{"compound": "SrAg2Ge2", "space_group": "I4/mmm", "method": "optB88-vdW", "formation energy from the elements [eV per atom]": -0.32}
{"compound": "CoPd3Si8", "space_group": "Pmmm", "method": "MACE-MPA-0 (machine-learned potential)", "formation energy from the elements [eV per atom]": -0.25}
{"compound": "CaMn2O3", "space_group": "Cmmm", "method": "DFT-PBE", "formation energy from the elements [eV per atom]": -1.86}
{"compound": "SnSi5", "space_group": "P31m", "method": "DFT-r2SCAN", "formation energy from the elements [eV per atom]": 0.10}
{"compound": "CaSi", "space_group": "F-43m", "expt.": "CaSi (Cmcm): formation enthalpy = -99.21 kJ/mol (powder, 298 K, Knudsen effusion mass spectrometry and microbalance)", "method": "DFT-PBE", "formation energy from the elements [eV per atom]": 0.79}
{"compound": "Pd3Ni4Ge4Si", "space_group": "I4mm", "method": "DFT-PBEsol", "formation energy from the elements [eV per atom]": -0.36}
{"compound": "AgScPBr", "space_group": "R3m", "method": "DFT-r2SCAN", "formation energy from the elements [eV per atom]": -1.10}
{"compound": "CuAlO2", "space_group": "P3m1", "method": "MACE-MPA-0 (machine-learned potential)", "formation energy from the elements [eV per atom]": -1.79}
{"compound": "Hf2MoTiO8", "space_group": "Pmm2", "method": "DFT (LDA)", "formation energy from the elements [eV per atom]": -3.30}
{"compound": "CdZn4Te5", "space_group": "I-4m2", "method": "DFT-PBEsol", "formation energy from the elements [eV per atom]": -0.39}
{"compound": "LiNbO3-type LiTaO3", "expt.": "formation enthalpy = -1416 kJ/mol, or -2.935 eV/atom (rhombohedral, powder, 298 K, oxide melt solution calorimetry with thermochemical cycle)", "method": "DFT-PBEsol", "formation energy from the elements [eV per atom]": -2.78}
{"compound": "Pb2NbTiO6", "space_group": "P4/mmm", "method": "DFT-PBE", "formation energy from the elements [eV per atom]": -2.18}
{"compound": "Pb3ZnS4", "space_group": "R-3m", "method": "MACE-MPA-0 (machine-learned potential)", "formation energy from the elements [eV per atom]": -0.48}
{"compound": "Na2CaNI", "space_group": "P4/mmm", "method": "DFT-PBE", "formation energy from the elements [eV per atom]": -0.61}
{"compound": "ordered Ga0.5Al0.5N", "space_group": "R-3m", "method": "DFT (LDA)", "remark": "doubtful: it includes the strain energy of another functional's geometry", "formation energy from the elements [eV per atom]": -0.99}
{"compound": "In4S3Te3", "space_group": "Cm", "method": "PBE+D3", "formation energy from the elements [eV per atom]": -0.51}